Relaxed structures from a DFT study of Sn on S's site in ZnS (F-43m)

They can include metastable forms and reference structures, such as a clean host or a free molecule. Learned potentials proposed many of the starting structures, and made any amorphous part.

A periodic cell (S63SnZn64, atomic moments summing to 1.2 μB), relaxed in r2SCAN:
128
Lattice="-10.7802 0 10.7802 0 10.7802 10.7802 -10.7802 10.7802 0" pbc="T T T"
Zn -8.087 5.393 2.693
Zn -2.724 5.413 2.693
Zn -10.769 8.108 2.687
Zn -5.374 8.065 2.699
Zn -0.163 2.853 2.848
Zn -7.934 10.764 2.867
S -4.041 4.038 4.044
S -6.733 6.726 4.046
S -9.414 9.393 4.088
S -12.161 12.106 4.076
Zn -2.714 2.694 5.409
Zn -5.389 5.387 5.389
Zn -13.474 8.088 5.387
Zn -8.079 8.06 5.41
Zn -2.689 8.072 5.385
Zn -5.339 10.749 5.44
Zn -10.76 10.768 5.393
Zn -8.069 13.474 5.409
Zn -10.778 16.189 5.415
S -6.734 4.039 6.738
S -9.445 6.735 6.735
S -4.042 6.73 6.738
S -12.129 9.433 6.738
S -6.732 9.416 6.749
S -14.823 12.113 6.737
S -9.43 12.127 6.741
S -12.13 14.819 6.737
Zn -2.745 10.751 8.033
Zn -5.37 2.694 8.065
Zn -13.48 5.399 8.08
Zn -8.085 5.415 8.053
Zn -16.173 8.088 8.086
Zn -10.783 8.088 8.082
Zn -5.394 8.072 8.091
Zn -0.002 8.067 8.07
Zn -13.473 10.777 8.089
Zn -8.082 10.778 8.085
Zn -10.779 13.476 8.086
Zn -13.475 16.169 8.086
S -9.456 4.084 9.38
S -12.132 6.743 9.429
S -6.739 6.723 9.435
S -14.824 9.433 9.433
S -9.434 9.429 9.433
S -4.05 9.418 9.429
S -17.483 12.105 9.397
S -12.127 12.126 9.433
S -6.738 12.127 9.432
S -14.823 14.819 9.431
S -9.432 14.823 9.432
S -12.13 17.51 9.43
Zn -7.945 2.849 10.605
Zn -10.782 5.406 10.778
Zn -18.871 8.108 10.793
Zn -13.478 8.088 10.777
Zn -8.083 8.087 10.777
Zn -2.706 8.07 10.777
Zn -16.17 10.767 10.804
Zn -10.78 10.781 10.78
Zn -5.392 10.778 10.776
Zn -13.474 13.475 10.781
Zn -8.086 13.477 10.78
Zn -2.722 13.48 10.762
Zn -16.148 16.186 10.783
Zn -10.778 16.172 10.782
S -12.172 4.078 12.108
S -14.825 6.736 12.117
S -9.434 6.74 12.126
S -12.127 9.429 12.126
S -6.738 9.429 12.128
Sn -20.207 12.078 12.134
S -14.819 12.126 12.13
S -9.433 12.125 12.127
S -4.047 12.128 12.123
S -17.488 14.846 12.138
S -12.128 14.823 12.128
S -6.737 14.823 12.127
S -14.821 17.517 12.134
S -9.432 17.519 12.127
S -12.152 20.194 12.105
S -17.484 9.403 12.153
Zn -8.088 5.402 13.472
Zn -10.783 8.087 13.477
Zn -5.389 8.086 13.476
Zn -13.475 10.779 13.477
Zn -8.086 10.781 13.474
Zn -2.699 10.772 13.453
Zn -16.156 13.472 13.488
Zn -10.78 13.477 13.474
Zn -5.392 13.477 13.473
Zn -13.468 16.179 13.477
S -12.125 6.723 14.82
S -14.811 9.416 14.827
S -9.432 9.429 14.822
S -12.128 12.128 14.822
S -6.738 12.127 14.822
S -14.814 14.838 14.822
S -9.434 14.823 14.822
S -17.518 17.52 14.821
S -12.123 17.533 14.811
S -14.823 20.213 14.819
S -17.406 12.15 14.936
S -20.197 14.852 14.861
Zn -8.084 8.086 16.17
Zn -10.784 10.779 16.168
Zn -5.393 10.777 16.165
Zn -13.479 13.48 16.166
Zn -8.087 13.477 16.167
Zn -16.169 16.176 16.171
Zn -10.786 16.182 16.156
S -12.13 9.417 17.508
S -14.822 12.139 17.518
S -9.436 12.128 17.512
S -17.515 14.839 17.53
S -12.137 14.843 17.497
S -20.204 17.516 17.519
S -14.825 17.526 17.515
S -17.518 20.213 17.514
Zn -10.8 13.483 18.834
Zn -8.103 10.772 18.857
Zn -16.173 13.48 18.864
Zn -18.862 16.179 18.875
S -12.242 12.162 20.096
S -14.84 14.842 20.206
S -17.527 17.534 20.219
S -20.229 20.187 20.179
Zn -10.942 10.778 21.382
Zn -16.183 16.181 21.555

A periodic cell (S63SnZn64, charge +2, atomic moments summing to 1.2 μB), relaxed in r2SCAN:
128
Lattice="-10.7802 0 10.7802 0 10.7802 10.7802 -10.7802 10.7802 0" pbc="T T T"
Zn -2.745 5.439 2.718
Zn -5.351 8.04 2.723
Zn -0.218 3.058 2.916
Zn -7.814 10.546 2.921
S -4.046 4.033 4.043
S -6.737 6.718 4.046
S -12.085 12.121 4.001
S -9.437 9.402 4.062
Zn -2.704 2.707 5.399
Zn -5.39 5.383 5.399
Zn -0.024 5.439 5.44
Zn -8.06 8.046 5.424
Zn -13.475 8.089 5.389
Zn -2.701 8.08 5.395
Zn -10.757 10.787 5.425
Zn -5.349 10.755 5.436
Zn -8.077 13.47 5.435
S -6.745 4.029 6.745
S -9.453 6.738 6.736
S -4.046 6.726 6.741
S -12.125 9.442 6.727
S -6.739 9.424 6.748
S -14.814 12.118 6.728
S -12.128 14.813 6.742
S -9.427 12.13 6.751
Zn -8.078 5.428 8.047
Zn -0.03 8.04 8.045
Zn -2.741 10.756 8.043
Zn -5.366 2.695 8.06
Zn -2.705 5.382 8.086
Zn -16.168 8.087 8.082
Zn -10.784 8.104 8.088
Zn -5.391 8.076 8.086
Zn -13.463 10.78 8.091
Zn -8.08 10.779 8.098
Zn -10.78 13.477 8.1
Zn -5.396 13.479 8.091
Zn -8.081 16.163 8.093
S -9.483 4.064 9.411
S -6.744 6.729 9.44
S -12.137 6.75 9.418
S -14.823 9.438 9.427
S -9.433 9.433 9.432
S -4.051 9.425 9.434
S -12.126 12.123 9.434
S -6.737 12.128 9.432
S -14.831 14.808 9.441
S -9.429 14.819 9.432
S -12.131 17.498 9.433
S -17.538 12.096 9.453
Zn -7.784 3.053 10.475
Zn -0.222 10.549 10.502
Zn -5.353 5.427 10.774
Zn -10.792 5.462 10.788
Zn -2.727 8.048 10.755
Zn -13.471 8.099 10.777
Zn -8.082 8.104 10.777
Zn -16.123 10.773 10.805
Zn -10.777 10.782 10.784
Zn -5.403 10.779 10.775
Zn -13.458 13.475 10.78
Zn -8.087 13.471 10.782
Zn -2.739 13.472 10.773
Zn -10.78 16.154 10.778
Zn -5.398 16.163 10.775
Zn -8.086 18.82 10.781
S -12.188 4.109 12.091
S -14.827 6.74 12.107
S -9.434 6.76 12.129
S -17.47 9.375 12.112
S -12.128 9.432 12.127
S -6.736 9.434 12.128
S -14.805 12.126 12.132
S -9.432 12.124 12.128
S -4.055 12.13 12.122
S -12.126 14.818 12.13
S -6.737 14.819 12.124
S -14.821 17.519 12.147
S -9.431 17.501 12.126
S -12.141 20.187 12.132
Sn -20.329 12.028 12.242
S -17.5 14.841 12.178
Zn -8.094 5.463 13.488
Zn -10.787 8.103 13.482
Zn -5.393 8.105 13.479
Zn -13.462 10.774 13.482
Zn -8.088 10.782 13.472
Zn -2.728 10.789 13.451
Zn -16.116 13.453 13.495
Zn -10.778 13.469 13.473
Zn -5.405 13.478 13.474
Zn -13.464 16.162 13.477
Zn -8.083 16.154 13.475
Zn -10.773 18.822 13.469
S -12.13 6.741 14.826
S -14.817 9.427 14.826
S -9.431 9.432 14.823
S -12.128 12.126 14.824
S -6.737 12.123 14.821
S -14.819 14.829 14.827
S -9.435 14.819 14.821
S -17.502 17.531 14.832
S -12.129 17.519 14.824
S -14.809 20.224 14.819
S -17.47 12.137 14.874
S -20.175 14.89 14.885
Zn -8.082 8.099 16.165
Zn -10.787 10.774 16.156
Zn -5.396 10.78 16.158
Zn -13.469 13.477 16.163
Zn -8.084 13.476 16.152
Zn -16.164 16.177 16.176
Zn -10.782 16.162 16.159
S -12.132 9.427 17.511
S -14.823 12.145 17.518
S -9.436 12.126 17.5
S -17.51 14.828 17.519
S -12.133 14.829 17.514
S -20.192 17.52 17.521
S -14.819 17.526 17.515
S -17.511 20.218 17.518
Zn -8.11 10.772 18.816
Zn -10.799 13.454 18.81
Zn -13.481 16.177 18.859
S -12.179 12.14 20.164
S -14.824 14.828 20.205
S -17.51 17.516 20.206
S -20.194 20.153 20.163

A periodic cell (S63SnZn64, charge +4), relaxed in r2SCAN:
128
Lattice="-10.7802 0 10.7802 0 10.7802 10.7802 -10.7802 10.7802 0" pbc="T T T"
Zn -8.081 5.384 2.697
Zn -5.358 8.063 2.704
Zn -2.842 5.545 2.849
Zn -7.746 10.454 3.03
Zn -0.374 3.078 3.251
S -4.041 4.016 4.05
S -6.732 6.736 4.043
S -9.452 9.417 4.059
S -12.168 12.076 4.088
Zn -5.384 5.399 5.394
Zn -13.475 8.084 5.394
Zn -8.069 8.064 5.417
Zn -2.696 8.084 5.393
Zn -5.352 10.773 5.424
Zn -10.755 10.77 5.457
Zn -13.511 13.478 5.463
Zn -8.067 13.457 5.461
Zn -10.775 16.211 5.467
S -6.727 4.016 6.736
S -9.455 6.733 6.743
S -4.034 6.734 6.743
S -12.131 9.428 6.738
S -6.73 9.432 6.744
S -14.815 12.089 6.742
S -12.117 14.815 6.746
S -9.429 12.128 6.754
Zn -7.925 5.547 7.934
Zn -2.842 10.623 7.937
Zn -16.094 13.477 8.047
Zn -10.775 18.791 8.047
Zn -16.165 8.085 8.084
Zn -10.775 8.126 8.091
Zn -5.383 8.084 8.081
Zn -13.45 10.778 8.106
Zn -8.081 10.781 8.096
Zn -10.774 13.475 8.115
Zn -5.422 13.474 8.094
Zn -13.47 16.167 8.089
Zn -8.073 16.153 8.109
S -12.153 6.761 9.405
S -14.819 9.428 9.425
S -9.428 9.44 9.435
S -17.47 12.077 9.389
S -12.117 12.124 9.44
S -6.741 12.127 9.436
S -14.812 14.814 9.442
S -9.424 14.817 9.439
S -12.117 17.509 9.439
S -9.472 4.002 9.476
S -6.723 6.74 9.464
S -4.04 9.422 9.466
Zn -7.527 3.079 10.402
Zn -0.381 10.222 10.396
Zn -10.781 5.607 10.778
Zn -13.467 8.127 10.781
Zn -8.072 8.138 10.776
Zn -16.1 10.77 10.801
Zn -10.769 10.793 10.789
Zn -5.436 10.775 10.778
Zn -13.442 13.474 10.784
Zn -8.092 13.471 10.788
Zn -2.902 13.48 10.781
Zn -10.774 16.143 10.782
Zn -16.089 16.21 10.784
Zn -5.423 16.166 10.782
Zn -13.508 18.79 10.783
Zn -8.071 18.801 10.803
Sn -10.323 2.249 11.233
S -12.082 4.002 12.086
S -14.814 6.732 12.1
S -9.414 6.782 12.143
S -17.499 9.417 12.104
S -12.123 9.44 12.129
S -6.73 9.429 12.142
S -14.805 12.128 12.128
S -9.422 12.122 12.134
S -4.083 12.114 12.142
S -12.117 14.817 12.132
S -6.741 14.822 12.129
S -9.43 17.502 12.128
S -17.466 14.867 12.184
S -14.812 17.512 12.172
S -12.169 20.167 12.181
Zn -8.08 5.47 13.478
Zn -10.781 8.137 13.483
Zn -13.463 10.781 13.476
Zn -8.085 10.785 13.473
Zn -2.769 10.781 13.478
Zn -16.097 13.457 13.492
Zn -10.769 13.469 13.465
Zn -5.437 13.483 13.483
Zn -13.445 16.152 13.484
Zn -10.754 18.801 13.487
Zn -16.173 18.873 13.488
S -12.094 6.74 14.832
S -14.814 9.431 14.826
S -9.416 9.429 14.827
S -12.122 12.127 14.816
S -6.73 12.116 14.826
S -17.491 12.153 14.847
S -14.815 14.831 14.832
S -9.429 14.822 14.816
S -17.505 17.521 14.832
S -12.128 17.52 14.831
S -14.821 20.205 14.832
S -20.154 14.867 14.872
Zn -10.78 10.775 16.121
Zn -13.463 13.474 16.134
Zn -8.073 13.483 16.119
Zn -10.774 16.166 16.135
Zn -8.07 8.093 16.165
Zn -5.394 10.771 16.164
Zn -16.164 16.174 16.174
S -12.094 9.423 17.517
S -9.415 12.115 17.474
S -14.808 12.156 17.529
S -17.505 14.83 17.523
S -12.15 14.848 17.499
S -20.166 17.512 17.525
S -14.828 17.526 17.511
S -17.507 20.206 17.516
Zn -10.778 13.479 18.656
Zn -8.081 10.781 18.788
Zn -13.496 16.195 18.842
S -14.839 14.848 20.188
S -17.507 17.519 20.209
S -20.157 20.166 20.168
S -12.077 12.171 20.261

A periodic cell (S63SnZn64, charge -1, atomic moments summing to 0.6 μB), relaxed in r2SCAN:
128
Lattice="-10.7802 0 10.7802 0 10.7802 10.7802 -10.7802 10.7802 0" pbc="T T T"
Zn -5.382 2.693 2.692
Zn -8.086 5.396 2.693
Zn -10.78 8.1 2.693
Zn -5.366 8.056 2.696
Zn -13.432 10.787 2.681
Zn -8.022 10.69 2.8
S -4.038 4.041 4.041
S -12.109 12.161 4.03
S -6.728 6.721 4.053
S -9.433 9.346 4.121
Zn -8.088 2.694 5.397
Zn -5.385 5.38 5.391
Zn -8.08 8.048 5.424
Zn -13.474 8.091 5.391
Zn -16.163 10.783 5.395
Zn -10.771 10.785 5.36
Zn -5.359 10.774 5.423
Zn -13.467 13.467 5.383
S -6.736 4.043 6.739
S -9.451 6.735 6.743
S -4.042 6.733 6.738
S -6.732 9.421 6.747
S -12.133 9.45 6.732
S -14.822 12.138 6.739
S -9.431 12.125 6.735
S -12.126 14.823 6.738
Zn -8.086 5.422 8.056
Zn -0.005 8.048 8.053
Zn -16.169 8.091 8.087
Zn -10.791 8.101 8.074
Zn -5.391 8.084 8.089
Zn -18.874 10.787 8.121
Zn -13.482 10.782 8.083
Zn -8.084 10.783 8.08
Zn -2.725 10.773 8.053
Zn -16.179 13.467 8.094
Zn -10.776 13.474 8.08
Zn -13.479 16.159 8.085
S -9.472 4.128 9.356
S -6.735 6.737 9.432
S -12.146 6.766 9.419
S -9.433 9.433 9.433
S -4.048 9.421 9.43
S -14.837 9.454 9.434
S -12.129 12.128 9.432
S -6.733 12.127 9.433
S -17.536 12.163 9.449
S -14.825 14.822 9.436
S -9.432 14.822 9.432
S -12.136 17.499 9.424
Zn -0.065 10.687 10.679
Zn -8.091 2.906 10.751
Zn -10.797 5.415 10.768
Zn -18.865 8.1 10.784
Zn -13.491 8.104 10.77
Zn -8.084 8.086 10.782
Zn -16.214 10.789 10.797
Zn -10.782 10.783 10.779
Zn -5.381 10.783 10.781
Zn -13.482 13.473 10.785
Zn -8.082 13.479 10.779
Zn -16.146 16.197 10.787
Zn -10.778 16.176 10.784
Zn -13.5 18.834 10.779
S -12.184 4.11 12.103
S -14.818 6.736 12.113
S -9.431 6.741 12.129
S -17.462 9.363 12.142
S -12.129 9.433 12.128
S -6.734 9.433 12.131
Sn -20.213 12.06 12.127
S -14.828 12.125 12.13
S -9.432 12.128 12.129
S -4.035 12.125 12.129
S -12.13 14.821 12.129
S -6.733 14.821 12.129
S -14.826 17.516 12.146
S -9.432 17.515 12.129
S -12.185 20.141 12.116
S -17.459 14.893 12.156
Zn -10.777 2.903 13.511
Zn -13.498 5.417 13.469
Zn -10.779 8.086 13.476
Zn -13.483 10.783 13.476
Zn -8.083 10.784 13.478
Zn -16.189 13.459 13.491
Zn -10.782 13.479 13.478
Zn -18.845 16.197 13.491
Zn -13.477 16.172 13.484
Zn -16.152 18.885 13.488
S -12.129 6.736 14.825
S -14.817 9.422 14.827
S -9.429 9.433 14.826
S -12.129 12.127 14.826
S -6.734 12.128 14.826
S -14.821 14.824 14.825
S -9.431 14.822 14.826
S -17.497 17.548 14.84
S -12.133 17.514 14.828
S -14.806 20.235 14.826
S -17.45 12.111 14.896
S -20.171 14.908 14.901
Zn -10.777 5.421 16.201
Zn -13.474 8.084 16.166
Zn -10.779 10.783 16.178
Zn -18.846 13.46 16.161
Zn -13.48 13.482 16.173
Zn -16.166 16.173 16.174
Zn -10.789 16.172 16.171
Zn -18.852 18.883 16.186
S -12.133 9.42 17.509
S -14.822 12.136 17.519
S -9.432 12.125 17.524
S -17.511 14.826 17.525
S -12.133 14.825 17.514
S -20.192 17.515 17.515
S -14.821 17.524 17.52
S -17.51 20.232 17.529
Zn -16.164 13.482 18.864
Zn -10.798 13.46 18.877
Zn -18.856 16.173 18.867
Zn -13.478 16.172 18.864
S -12.194 12.109 20.142
S -20.212 20.126 20.137
S -14.822 14.823 20.214
S -17.51 17.514 20.211
Zn -13.455 13.457 21.545
Zn -16.167 16.172 21.553

A periodic cell (S63SnZn64, charge +1, atomic moments summing to 1.8 μB), relaxed in r2SCAN:
128
Lattice="-10.7802 0 10.7802 0 10.7802 10.7802 -10.7802 10.7802 0" pbc="T T T"
Zn -5.399 2.7 2.698
Zn -8.083 5.384 2.698
Zn -2.727 5.425 2.707
Zn -5.357 8.055 2.707
Zn -0.198 2.893 2.892
Zn -7.886 10.582 2.893
S -4.046 4.045 4.044
S -6.736 6.736 4.044
S -9.448 9.396 4.081
S -12.167 12.113 4.082
Zn -5.393 0.004 5.387
Zn -8.082 2.7 5.381
Zn -2.728 2.713 5.423
Zn -10.779 5.39 5.387
Zn -5.389 5.395 5.392
Zn -0.012 5.425 5.422
Zn -13.477 8.085 5.392
Zn -8.074 8.055 5.423
Zn -2.697 8.085 5.392
Zn -10.78 10.784 5.425
Zn -5.357 10.771 5.423
Zn -8.086 13.477 5.422
S -6.736 4.045 6.735
S -9.443 6.738 6.737
S -4.042 6.738 6.738
S -12.131 9.43 6.742
S -6.736 9.431 6.74
S -14.822 12.119 6.738
S -9.432 12.129 6.747
S -12.129 14.825 6.741
Zn -5.358 2.713 8.052
Zn -13.477 5.393 8.083
Zn -8.074 5.426 8.053
Zn -2.697 5.395 8.083
Zn -16.169 8.085 8.084
Zn -10.779 8.09 8.088
Zn -5.389 8.085 8.083
Zn -0.013 8.055 8.051
Zn -13.473 10.784 8.088
Zn -8.082 10.779 8.093
Zn -2.728 10.771 8.052
Zn -10.783 13.48 8.094
Zn -5.393 13.475 8.088
Zn -8.087 16.17 8.088
S -9.448 4.081 9.395
S -12.131 6.743 9.429
S -6.736 6.74 9.431
S -14.818 9.43 9.43
S -9.435 9.432 9.432
S -4.045 9.431 9.431
S -17.479 12.113 9.393
S -12.128 12.126 9.432
S -6.737 12.129 9.432
S -14.82 14.825 9.432
S -9.431 14.823 9.432
S -12.129 17.516 9.432
Zn -7.888 2.892 10.583
Zn -0.199 10.582 10.582
Zn -10.779 5.426 10.781
Zn -5.359 5.425 10.768
Zn -13.472 8.09 10.781
Zn -8.082 8.096 10.777
Zn -2.729 8.055 10.768
Zn -16.136 10.784 10.78
Zn -10.778 10.785 10.782
Zn -5.399 10.779 10.777
Zn -13.467 13.48 10.777
Zn -8.087 13.476 10.782
Zn -2.727 13.477 10.781
Zn -10.783 16.164 10.777
Zn -5.393 16.17 10.781
Zn -8.086 18.836 10.781
S -12.165 4.081 12.113
S -14.823 6.738 12.117
S -9.433 6.747 12.128
S -17.479 9.395 12.112
S -12.128 9.432 12.126
S -6.737 9.432 12.13
Sn -20.213 12.129 12.128
S -14.813 12.129 12.128
S -9.432 12.128 12.128
S -4.051 12.129 12.128
S -12.128 14.823 12.13
S -6.737 14.824 12.126
S -17.48 14.862 12.143
S -14.822 17.518 12.138
S -9.433 17.51 12.128
S -12.167 20.175 12.144
Zn -8.086 5.427 13.474
Zn -10.783 8.097 13.478
Zn -5.393 8.09 13.474
Zn -13.467 10.779 13.478
Zn -8.087 10.784 13.473
Zn -2.73 10.784 13.475
Zn -16.138 13.477 13.474
Zn -10.779 13.476 13.473
Zn -13.472 16.17 13.474
Zn -10.779 18.836 13.474
S -12.129 6.74 14.825
S -14.821 9.431 14.824
S -9.43 9.432 14.824
S -12.128 12.129 14.823
S -6.737 12.126 14.824
S -14.817 14.825 14.826
S -9.434 14.823 14.823
S -17.514 17.523 14.827
S -12.13 17.514 14.825
S -14.827 20.21 14.826
S -17.48 12.143 14.861
S -20.198 14.861 14.861
Zn -8.086 8.09 16.168
Zn -10.783 10.779 16.162
Zn -13.473 13.475 16.168
Zn -16.169 16.173 16.172
S -12.129 9.431 17.516
S -14.823 12.138 17.518
S -9.433 12.128 17.509
S -17.515 14.825 17.524
S -12.131 14.826 17.512
S -20.203 17.518 17.519
S -14.822 17.517 17.518
S -17.514 20.21 17.513
Zn -8.086 10.784 18.83
Zn -10.78 13.477 18.833
S -12.165 12.143 20.175
S -14.828 14.826 20.21
S -17.515 17.513 20.211
S -20.197 20.175 20.174

A periodic cell (S63SnZn64, charge +3, atomic moments summing to 0.6 μB), relaxed in r2SCAN:
128
Lattice="-10.7802 0 10.7802 0 10.7802 10.7802 -10.7802 10.7802 0" pbc="T T T"
Sn -10.273 11.572 1.91
Zn -5.391 8.083 2.71
Zn -10.713 7.947 2.771
Zn -7.928 10.541 2.948
Zn -0.402 3.295 3.03
S -4.029 4.036 4.024
S -6.719 6.71 4.047
S -11.979 12.073 3.96
S -9.42 9.292 4.183
Zn -8.076 2.699 5.382
Zn -5.38 5.384 5.407
Zn -13.477 8.071 5.408
Zn -5.388 10.766 5.393
Zn -8.079 13.454 5.438
Zn -2.767 2.803 5.487
Zn -8.002 7.966 5.511
Zn -10.708 10.708 5.53
S -6.722 4.024 6.75
S -4.025 6.729 6.742
S -14.783 12.104 6.72
S -12.086 14.826 6.74
S -9.449 6.695 6.779
S -12.144 9.419 6.759
S -6.716 9.425 6.764
S -9.412 12.124 6.775
Zn -8.064 5.39 8.086
Zn -16.168 8.09 8.085
Zn -10.773 8.091 8.105
Zn -5.375 8.067 8.092
Zn -13.458 10.778 8.126
Zn -8.062 10.767 8.124
Zn -16.114 13.478 8.059
Zn -10.767 13.47 8.124
Zn -5.414 13.492 8.076
Zn -13.464 16.175 8.09
Zn -8.082 16.171 8.09
S -9.465 4.033 9.442
S -6.723 6.725 9.448
S -12.144 6.75 9.424
S -14.834 9.439 9.436
S -9.427 9.429 9.441
S -4.03 9.451 9.435
S -17.489 12.102 9.418
S -12.117 12.127 9.443
S -6.727 12.136 9.436
S -14.801 14.822 9.437
S -9.418 14.824 9.434
S -12.089 17.521 9.434
Zn -0.386 10.492 10.212
Zn -7.753 3.01 10.475
Zn -2.752 8.015 10.69
Zn -10.767 5.47 10.762
Zn -13.472 8.109 10.776
Zn -8.074 8.096 10.778
Zn -16.133 10.782 10.811
Zn -10.768 10.783 10.789
Zn -5.417 10.779 10.778
Zn -13.456 13.474 10.786
Zn -8.084 13.471 10.785
Zn -2.789 13.492 10.764
Zn -10.77 16.137 10.787
Zn -16.111 16.208 10.78
Zn -5.418 16.182 10.764
Zn -8.087 18.826 10.809
S -12.231 4.149 12.057
S -14.867 6.778 12.094
S -9.432 6.757 12.127
S -17.535 9.433 12.127
S -12.128 9.439 12.123
S -6.733 9.434 12.13
S -14.806 12.126 12.133
S -9.425 12.128 12.127
S -4.055 12.13 12.124
S -12.118 14.814 12.13
S -6.728 14.818 12.12
S -9.416 17.481 12.134
S -17.484 14.846 12.158
S -14.78 17.542 12.152
S -11.991 20.277 12.181
Zn -13.566 5.499 13.476
Zn -8.066 5.465 13.456
Zn -10.784 8.115 13.471
Zn -5.394 8.103 13.473
Zn -13.463 10.777 13.48
Zn -8.089 10.785 13.471
Zn -2.797 10.783 13.469
Zn -16.13 13.452 13.478
Zn -10.77 13.467 13.474
Zn -5.418 13.476 13.477
Zn -13.46 16.137 13.478
Zn -8.066 16.13 13.489
S -12.13 6.746 14.813
S -14.83 9.434 14.82
S -9.433 9.44 14.817
S -17.528 12.135 14.83
S -12.129 12.132 14.817
S -6.734 12.125 14.822
S -14.832 14.825 14.819
S -9.429 14.813 14.827
S -17.499 17.535 14.823
S -12.145 17.497 14.84
S -14.805 20.207 14.832
S -20.168 14.872 14.851
Zn -8.072 8.121 16.149
Zn -10.787 10.787 16.143
Zn -10.781 5.469 16.206
Zn -13.484 8.092 16.164
Zn -5.396 10.786 16.155
Zn -13.473 13.481 16.15
Zn -16.167 16.176 16.169
Zn -10.775 16.152 16.167
S -12.131 9.438 17.508
S -9.434 12.129 17.499
S -14.866 12.162 17.476
S -17.528 14.836 17.506
S -12.145 14.833 17.506
S -20.177 17.537 17.51
S -14.833 17.521 17.518
S -17.5 20.22 17.51
Zn -10.781 8.063 18.804
Zn -13.565 10.778 18.754
Zn -8.071 10.806 18.8
Zn -10.769 13.495 18.787
Zn -13.482 16.183 18.856
S -12.243 12.204 20.096
S -14.85 14.847 20.191
S -17.533 17.536 20.205
S -20.175 20.197 20.175

A periodic cell (S63SnZn64, charge +2, atomic moments summing to 1.2 μB), relaxed in r2SCAN:
128
Lattice="-10.7802 0 10.7802 0 10.7802 10.7802 -10.7802 10.7802 0" pbc="T T T"
Zn -2.748 5.438 2.72
Zn -5.355 8.042 2.722
Zn -0.216 3.042 2.911
Zn -7.8 10.554 2.92
S -4.053 4.036 4.044
S -6.742 6.724 4.048
S -12.104 12.126 4.017
S -9.44 9.416 4.054
Zn -2.715 2.712 5.404
Zn -5.397 5.385 5.401
Zn -0.033 5.438 5.44
Zn -13.476 8.089 5.388
Zn -8.067 8.052 5.423
Zn -2.707 8.081 5.397
Zn -10.764 10.792 5.426
Zn -5.354 10.759 5.438
Zn -8.083 13.476 5.433
S -6.749 4.029 6.748
S -9.455 6.738 6.736
S -4.051 6.728 6.744
S -12.125 9.44 6.726
S -6.742 9.425 6.749
S -14.815 12.113 6.728
S -9.429 12.131 6.75
S -12.135 14.815 6.746
Zn -0.033 8.042 8.045
Zn -2.747 10.759 8.045
Zn -5.363 2.693 8.053
Zn -8.086 5.423 8.052
Zn -2.711 5.384 8.091
Zn -10.785 8.104 8.089
Zn -5.397 8.075 8.09
Zn -13.463 10.779 8.091
Zn -8.083 10.78 8.099
Zn -10.781 13.479 8.1
Zn -5.399 13.482 8.091
Zn -8.083 16.164 8.091
S -9.483 4.051 9.421
S -12.134 6.747 9.42
S -6.749 6.725 9.442
S -14.82 9.432 9.424
S -9.435 9.435 9.433
S -4.056 9.427 9.437
S -17.524 12.086 9.435
S -12.128 12.126 9.434
S -6.739 12.13 9.432
S -14.839 14.808 9.443
S -9.431 14.822 9.433
S -12.136 17.504 9.437
Zn -7.759 3.044 10.447
Zn -0.223 10.554 10.485
Zn -5.362 5.423 10.78
Zn -10.793 5.457 10.793
Zn -13.469 8.096 10.777
Zn -8.086 8.104 10.777
Zn -2.73 8.054 10.759
Zn -16.117 10.77 10.8
Zn -10.78 10.784 10.784
Zn -5.408 10.782 10.777
Zn -13.462 13.477 10.779
Zn -8.09 13.473 10.782
Zn -2.741 13.476 10.776
Zn -10.782 16.156 10.779
Zn -5.4 16.165 10.775
Zn -8.086 18.823 10.78
S -12.192 4.109 12.097
S -14.828 6.741 12.107
S -9.436 6.759 12.13
S -17.47 9.379 12.108
S -12.131 9.434 12.127
S -6.74 9.434 12.128
S -14.807 12.126 12.132
S -9.435 12.126 12.129
S -4.056 12.131 12.123
S -12.129 14.82 12.129
S -6.741 14.822 12.123
S -14.822 17.518 12.147
S -9.431 17.504 12.126
S -12.135 20.2 12.132
S -17.513 14.828 12.174
Sn -20.371 11.994 12.282
Zn -8.101 5.458 13.488
Zn -10.79 8.103 13.481
Zn -5.396 8.105 13.477
Zn -13.466 10.774 13.483
Zn -8.092 10.783 13.472
Zn -2.732 10.793 13.457
Zn -16.117 13.456 13.491
Zn -10.781 13.472 13.473
Zn -5.409 13.479 13.473
Zn -13.465 16.163 13.478
Zn -8.085 16.157 13.476
Zn -10.773 18.824 13.468
S -12.135 6.744 14.826
S -14.823 9.429 14.828
S -9.435 9.432 14.823
S -12.131 12.127 14.822
S -6.741 12.125 14.819
S -14.821 14.829 14.826
S -9.436 14.82 14.821
S -17.506 17.528 14.827
S -12.128 17.521 14.822
S -14.813 20.221 14.817
S -17.47 12.144 14.876
S -20.185 14.89 14.887
Zn -8.085 8.096 16.162
Zn -10.792 10.775 16.155
Zn -5.398 10.781 16.154
Zn -13.47 13.479 16.163
Zn -8.086 13.478 16.152
Zn -16.166 16.177 16.174
Zn -10.785 16.163 16.158
S -12.137 9.429 17.513
S -14.826 12.148 17.517
S -9.438 12.125 17.496
S -17.511 14.83 17.518
S -12.133 14.83 17.514
S -20.196 17.52 17.521
S -14.819 17.525 17.512
S -17.51 20.212 17.511
Zn -8.109 10.768 18.805
Zn -10.798 13.454 18.807
Zn -13.481 16.178 18.859
Zn -16.167 18.865 18.86
S -12.184 12.145 20.161
S -14.825 14.831 20.204
S -17.512 17.517 20.205
S -20.193 20.156 20.159
